compound & symmetry & system & functional & remark & result & observed \\
\hline
Y$_2$PdGa$_2$ & C2/m, no. 12 & $\mathrm{Zn_{Ga}}$ defect (4-fold site), 25% Zn & HISS & - & N(E) within ~0.4 eV of E$_F$ 0.510 states/eV per atom & - \\
Au$_5$SiSb & P4/mmm, no. 123 & neutral $\mathrm{Sb_{i}}$ defect, 28-atom cell & DFT-r2SCAN & - & N(E) within ~0.4 eV of E$_F$ 0.301 states/eV per atom & - \\
Y$_4$ZnSe$_3$ & I4/mmm, no. 139 & - & DFT (LDA) & - & N(E) within ~0.4 eV of E$_F$ 0.521 states/eV per atom & - \\
Mg$_6$Bi$_2$N & Fm-3m, no. 225 & (111)-oriented surface, 15.6 Å film & DFT-HSE06 & - & E$_{vac}$ − E$_F$ 3.4 eV & - \\
WTiSiGe$_3$ & C2, no. 5 & (100)-oriented surface, 10.5 Å film & r2SCAN+SOC & doubtful: it includes the strain energy of another functional's geometry & surface energy σ 1.5 J/m^2 & - \\
Hf$_3$SSe$_3$Te$_2$ & P3m1, no. 156 & $\mathrm{Sb_{S}}$ defect, 1 in 4 & r2SCAN+D3(BJ) & - & a 3.807 Å; c lattice constant 19.05 Å; ⟨d⟩ from the doped site to its 3 NNs 2.875 Å; change in cell volume per atom 0.209 % & - \\
SrRuGa & P4/nmm, no. 129 & (101)-oriented surface, 11.3 Å film & HSEsol & - & N(E) within ~0.2 eV of E$_F$ 0.329 states/eV per atom & - \\
Mg3La3PdAu2 & P31m & - & r2SCAN+SOC & - & N(E) within ~0.4 eV of E$_F$ 0.776 states/eV per atom & - \\
rock-salt strontium monoxide & Fm-3m, no. 225 & $\mathrm{As_{O}}$ defect, 1 in 16 & DFT-HSE06 & - & calculated largest gap near E$_F$ 2.874 eV; calculated energy gap between occupied and unoccupied states 0.000 eV; largest local spin magnetic moment μ$_{spin}$ 0.364 μB & undoped SrO (NaCl type, Fm-3m): band gap = 6.0 eV (approximate) \\
LaMn$_2$SiN & Cmcm, no. 63 & (100)-oriented surface, 7.6 Å film & DFT-r2SCAN & not the ground state & N(E) within ~0.2 eV of E$_F$ 0.504 states/eV per atom; spin polarisation in the vicinity of the Fermi level -20.00 %; largest local spin magnetic moment μ$_{spin}$ 3.069 μB & - \\
Zr$_5$ZnSn$_3$ & P6$_3$/mcm, no. 193 & $\mathrm{Al_{Zn}}$ defect, 1 in 4 & DFT-r2SCAN & - & substitutional energy -0.2 eV & - \\
Mg4ZnCd3Te8 & C2 & - & DFT-PBEsol & - & electron effective mass 0.13 mₑ & - \\
ZrPbO$_4$ & I4$_1$/a, no. 88 & - & MACE-MPA-0 (machine-learned potential) & - & elastic stiffness coefficient c$_{44}$ 33.28 GPa; Poisson's ratio (Voigt–Reuss–Hill average) 0.368; polycrystalline longitudinal elastic wave velocity v$_l$ 5.028 km/s; isotropic aggregate V$_S$ 2.298 km/s; θ$_D$ from the mean sound velocity 330.6 K & - \\
MgBeZnTe$_3$ & P3m1, no. 156 & (11-20)-oriented surface, 4.2 Å film & r2SCAN+D3(BJ) & - & E$_{vac}$ − E$_{VBM}$ 6.0 eV & - \\
SnSi$_3$ & Pm, no. 6 & neutral $\mathrm{v_{Si}}$ defect (site 2 of 9), 24-atom cell, Si-rich & GAM & doubtful: it includes the strain energy of another functional's geometry & formation energy 0.7 eV & - \\
La2C2N4O & C2/c & Br substituting for O, 1 in 6 & r2SCAN+D3(BJ)-ATM & - & net spin magnetisation per cell 1 μB; largest local spin magnetic moment μ$_{spin}$ 0.091 μB & - \\
lutetium vanadate & C2/c, no. 15 & $\mathrm{Se_{V}}$ defect, 1 in 4 & SCAN & - & net spin magnetisation per cell 1 μB; largest local spin magnetic moment μ$_{spin}$ 0.237 μB & - \\
L21 ZrCo$_2$Al & - & (110)-oriented surface, 6.4 Å film & DFT (LDA) & - & largest local spin magnetic moment μ$_{spin}$ 0.000 μB & - \\
orthorhombic calcium ferrate(IV) & - & - & HISS & - & largest local spin magnetic moment μ$_{spin}$ 3.731 μB & ordered moment = 3.5 μB (for Fe, the larger of two Fe moments, in a spiral model, at 15 K, by neutron diffraction, on a powder) \\
Ba5Sr4Ca4 & P-1 & neutral Ca vacancy (site 1 of 2), 26-atom cell, from the pure elements & DFT-HSE06 & doubtful: it includes the strain energy of another functional's geometry & formation energy 0.7 eV & - \\
ε-dititanium nitride & - & $\mathrm{Ta_{Ti}}$ defect, 1 in 16 & r2SCAN+SOC & - & substitutional energy 0.7 eV & - \\
MnPd$_3$Al$_4$ & P4/mmm, no. 123 & (110)-oriented surface, 8.4 Å film & DFT-PBEsol & - & E$_{vac}$ − E$_F$ 4.8 eV & - \\
BaMg$_5$Ga$_2$ & Immm, no. 71 & (010)-oriented surface, 12.2 Å film & DFT-r2SCAN & - & mean nearest-neighbor separation 2.868 Å; film thickness t from the outermost nuclear positions 10.94 Å; minimum interatomic distance 2.717 Å & - \\
SrCa$_2$Mg$_2$Ga$_2$ & R-3m, no. 166 & - & r2SCAN+SOC & - & N(E) within ~0.2 eV of E$_F$ 0.354 states/eV per atom & - \\